Q: What does PBEsol+D3(BJ)-ATM give for ThO2 (Fm-3m) (+2% biaxial strain in the (001) plane)?
A: The cell volume per atom is 14.5 Å³/atom.
As measured, unstrained ThO2 (Fm-3m) has a volume of 14.63 Å³/atom (diffraction).

Q: What does PET-OMat-S (machine-learned potential) give for AlTi3HfN3 (P-3m1, trigonal)?
A: The cell volume per atom is 12.0 Å³/atom.

Q: What does PET-MAD-S 1.6 (machine-learned potential) give for alpha-ZrSi (Pnma, orthorhombic) (-0.8% biaxial strain parallel to (001))?
A: The cell volume per atom is 17.5 Å³/atom.
As measured, unstrained ZrSi (Pnma) has a volume of 17.41 Å³/atom (diffraction).

Q: What does SevenNet-0 (machine-learned potential) give for ordered Mg0.25Zn0.75O (P3m1, trigonal)?
A: The E_f is -1.77 eV atom⁻¹.

Q: What does DFT-PBE give for Ni3PtCo2Fe2 (Pmm2, orthorhombic) (-2.4% [100] uniaxial strain, lateral dimensions fixed)?
A: The net spin moment is 1.41 μ_B/atom.

Task: estimate the PBEsol+D3 result for Zn3CaO4 (P3m1, trigonal) (remark: doubtful: it includes the strain energy of another functional's geometry).
Answer: E_f -1.76 eV atom⁻¹

Task: estimate the PBE+D3(BJ) result for AuP2SbSe6 (C2, monoclinic).
Answer: E_f -0.05 eV atom⁻¹

Q: What does PET-MAD-S 1.6 (machine-learned potential) give for ordered Cd0.5Hg0.5S0.5Se0.5 (R3m, rhombohedral) (at a pressure of 1 GPa)?
A: The frequency of the lowest Γ-point optical mode (negative values denote imaginary frequencies) is 22.60 cm⁻¹.

Q: What does DFT-PBE give for Ta3WO8 (P2/m)?
A: The ρ is 9.983 g cm⁻³, the average nearest-neighbor distance is 2.016 Å, the lattice constant a is 4.997 Å, the b lattice parameter is 2.842 Å, the cell parameter along the c axis is 10.01 Å and the conventional-cell β is 90.22 degrees.

Q: What does DFT-PBE give for Al2InP3 (Pmm2, orthorhombic) (-1.2% biaxial strain parallel to (010))?
A: The longest Al bond length in the first coordination shell is 2.406 Å and the out-of-plane strain ε⊥ for the (010) orientation is 0.785 %.

Task: estimate the DFT-PBEsol result for HfY2GeO7 (Cm, monoclinic) (uniaxial strain ∥ [010]: +1.6%).
Answer: total energy per atom referenced to zero strain 0.597 meV atom⁻¹ and uniaxial stress σ (positive in tension) 0.934 GPa

Q: What does DFT-PBEsol give for BiNbK2O6 (Fm-3m, cubic)?
A: The conduction-band effective mass is 0.25 m0.